Calculated properties

rVV10 predicts that monoclinic O₂Sb in C2/m (remark: without LO-TO splitting) has a top zone-centre optical mode of 782 cm⁻¹.
N12 gives NaCl-type InTe ([111] axis strained by -3%, remaining dimensions unchanged) a mean density of states in a window of roughly ±0.2 eV centred on E_F of 0.465 states/eV per atom, a mean Fermi speed of 9.886 10⁵ m/s, a strain energy of 5.452 meV per atom and a uniaxial stress (+ tensile, − compressive) of -1.854 GPa.
DFT-LDA gives monoclinic HgI₃SbZn₂ in Pm (remark: doubtful: the gap is so narrow that the bands may be inverted) an electron effective mass m* of 0.08 mₑ.
GGA-PBEsol gives orthorhombic Cd₇S₄SeTe₂ in Imm2 a highest Γ-point phonon frequency of the simulation cell of 284.0 cm⁻¹ and a ΔE_mix vs. Imm2 Cd₇S₄Se₃ and Imm2 Cd₇S₄Te₃ of 0.242 meV per atom.
GGA-PBEsol gives tetragonal CuHfZnZr in P4mm (remark: without LO-TO splitting) a top zone-centre optical mode of 182 cm⁻¹.
HSE predicts that RhGa2In in I-4m2 has a mean density of states in a window of roughly ±0.2 eV centred on E_F of 0.494 states/eV per atom and a mean Fermi speed of 5.908 10⁵ m/s.
AM05+U predicts that monoclinic Cu₂NiO₄Si in P2/m ([001] axis strained by +1.6%, remaining dimensions unchanged) has a maximum site-projected spin moment of 1.742 μB, a strain energy of 3.329 meV per atom and a uniaxial stress (+ tensile, − compressive) of 7.327 GPa.
GGA-PBEsol gives Tl2HSBr in P21/m (-1% uniaxial strain along [100]) a volume of 25.2 Å^3/atom.
r2SCAN+D3(BJ) predicts that trigonal NbPt₂Se₃Te₃ in P3m1 has a volume of 23.9 Å^3/atom.
GGA-PBEsol predicts that Lu2CuAl3 in Cm has an aggregate compressional wave velocity V_P of 4.670 km s⁻¹, a v_t (polycrystal) of 2.705 km s⁻¹ and a Debye temperature (elastic) of 336.8 K.
SOGGA gives orthorhombic HV₂ in C222 a ΔH_f of -0.21 eV/atom.
HSE03 gives Ta2NbVS8 in Pmm2 a total magnetic moment per atom of 0.14 μ_B/atom.
GGA-PBEsol predicts that alarsite (AlAsO₄) (-0.75% isotropic strain within the (0001) plane) has a strain energy of 0.296 meV per atom and a direction-averaged in-plane stress σ_ip (positive for tension) of -0.467 GPa.
GGA-PBEsol predicts that La2IrNi2 in Immm has an aggregate compressional wave velocity V_P of 3.648 km s⁻¹, a v_t (polycrystal) of 1.430 km s⁻¹ and a Debye temperature (elastic) of 180.8 K.
TM predicts that NbIn2 in P4/mmm has a volume of 21.1 Å^3/atom.
HSE gives orthorhombic Al₃PtTiW in Amm2 a mean density of states in a window of roughly ±0.2 eV centred on E_F of 0.214 states/eV per atom, an arithmetic mean of the Voigt and Reuss shear moduli of 86.46 GPa, a VRH Young's modulus of 222.6 GPa, a ν (Hill average) of 0.287, an aggregate compressional wave velocity V_P of 5.560 km s⁻¹ and a v_t (polycrystal) of 3.037 km s⁻¹.
GGA-PBEsol gives tetragonal BeO in I4/m (+3% isotropic strain within the (001) plane) a volume of 8.4 Å^3/atom. When unstrained BeO (P63mc) is measured, the volume is 6.90 Å³/atom (diffraction).
GGA-PBEsol predicts that monoclinic C₂GeSi₄Sn₅ in Cm (-2% isotropic strain within the (001) plane) (remark: without LO-TO splitting) has a top zone-centre optical mode of 803 cm⁻¹.
GGA-PBEsol gives tetragonal Ge₂V in I4/mmm a frequency of the lowest Γ-point optical mode (negative values denote imaginary frequencies) of 173.5 cm⁻¹.
HSE predicts that trigonal In₃Pd₂ in P3̄m1 (under uniaxial strain of -1.2% in the [0001] direction) has a mean density of states in a window of roughly ±0.2 eV centred on E_F of 0.229 states/eV per atom, a strain energy of 1.554 meV per atom and a uniaxial stress (+ tensile, − compressive) of -2.382 GPa.
DFT-LDA gives monoclinic AlNbO₄ in P2/c (remark: doubtful) a hole conductivity effective mass (directional harmonic mean) of 2.015 mₑ.
PET-OMAD-S (machine-learned potential) gives TiMoPd in P4/nmm a frequency of the lowest Γ-point optical mode (negative values denote imaginary frequencies) of 99.54 cm⁻¹.
GGA-PBEsol gives orthorhombic AlCaGaZn₂ in Imm2 a mean density of states in a window of roughly ±0.2 eV centred on E_F of 0.364 states/eV per atom, an unscreened plasma energy averaged over polarisation directions of 6.004 eV and a ρ_0λ averaged over transport directions of 11.75 10⁻¹⁶ Ω m².
r²SCAN predicts that orthorhombic NbNi₂ in Cmcm has a lattice constant a of 7.803 Å, a b of 4.491 Å, a cell length c of 4.442 Å, a crystal density of 8.972 g cm⁻³ and a mean nearest-neighbor separation of 2.532 Å.